DFT-r2SCAN run on LaRh2SnSi (P4/nmm, no. 129) finished: atomic volume = 19.4 Å^3/atom
DFT-r2SCAN run on GdPdGa2 (Cmcm, no. 63) finished: atomic volume = 18.6 Å^3/atom
HSEsol run on TlScSe2 (R-3m, no. 166) finished: atomic volume = 25.2 Å^3/atom
r²SCANh run on BCN (Cmc21, no. 36) finished: atomic volume = 9.3 Å^3/atom
r²SCAN+rVV10 run on LiMnAs (P4/nmm, no. 129) finished: atomic volume = 17.1 Å^3/atom [measured: volume 18.72 Å³/atom (diffraction)]
DFT-r2SCAN run on BaHfSiO5 (P-1, no. 2) finished: atomic volume = 13.6 Å^3/atom
DFT-r2SCAN run on LiMgRu4Si2 (P4/mmm) finished: atomic volume = 12.6 Å^3/atom
DFT-HSE06 run on LiMgBN2 (I-4m2, no. 119) finished: atomic volume = 12.6 Å^3/atom
r²SCAN+rVV10 run on CsNaSn2Se5 (C2, no. 5) finished: atomic volume = 30.4 Å^3/atom
r²SCAN+U run on Mg4Ni2U2O11 (I4/mmm, no. 139) finished: atomic volume = 12.5 Å^3/atom
DFT-PBE run on K2LiScH6 (Fm-3m, no. 225) finished: atomic volume = 14.2 Å^3/atom
DFT-PBE run on Cr2Ni3Ga2B2 (Cmmm, no. 65) finished: atomic volume = 10.5 Å^3/atom
DFT-PBE run on Cs3RbTe (Pm-3m) finished: atomic volume = 86.4 Å^3/atom
DFT-PBE run on Cs2PtI6 (Fm-3m) finished: atomic volume = 45.3 Å^3/atom [measured: volume 38.59 Å³/atom (diffraction)]
DFT-PBEsol run on CaCu2Ga (R-3m, no. 166) finished: atomic volume = 18.5 Å^3/atom
HSEsol run on Y2BrCl2 (C2/m, no. 12) finished: atomic volume = 26.3 Å^3/atom
DFT-r2SCAN run on NaSr2IO6 (P21/c) finished: atomic volume = 13.5 Å^3/atom
r²SCAN+U run on Tl2ScMoF6 (Fm-3m, no. 225) finished: atomic volume = 18.2 Å^3/atom
DFT-r2SCAN run on CaRe2O6 (C2/m), no spin finished: atomic volume = 12.6 Å^3/atom
DFT-r2SCAN run on ScZrN2 (I41/amd, no. 141) finished: atomic volume = 11.7 Å^3/atom
DFT-PBE run on wolframite-type gallium orthotantalate finished: atomic volume = 11.0 Å^3/atom
DFT-PBE run on LiCuO (I4/mmm) finished: atomic volume = 11.7 Å^3/atom [measured: volume 11.50 Å³/atom (diffraction)]
DFT-r2SCAN run on NaLiThTeO6 (P42/m, no. 84) finished: atomic volume = 12.9 Å^3/atom
DFT-r2SCAN run on CsPd2As2 (P4/mmm, no. 123) finished: atomic volume = 25.9 Å^3/atom
DFT-r2SCAN run on Na2MgPb (P63/mmc, no. 194) finished: atomic volume = 28.4 Å^3/atom [measured: volume 28.75 Å³/atom (293 K, diffraction)]
DFT-r2SCAN run on Lu2BiO2 (I4/mmm, no. 139) finished: atomic volume = 19.0 Å^3/atom
DFT-PBE run on NaEu2Cu2P3 (R-3m, no. 166) finished: atomic volume = 20.6 Å^3/atom
DFT-r2SCAN run on Na4Si5N8 (Pba2, no. 32) finished: atomic volume = 10.9 Å^3/atom
DFT-r2SCAN run on Be3AlCrN5 (P21, no. 4) finished: atomic volume = 8.7 Å^3/atom
DFT-r2SCAN run on Cu2HgAlS4 (I-42m, no. 121) finished: atomic volume = 19.8 Å^3/atom
DFT-r2SCAN run on InAlSiS4 (P-42c, no. 112) finished: atomic volume = 25.2 Å^3/atom
DFT-r2SCAN run on WRe2 (P63/mmc, no. 194), no spin finished: atomic volume = 15.6 Å^3/atom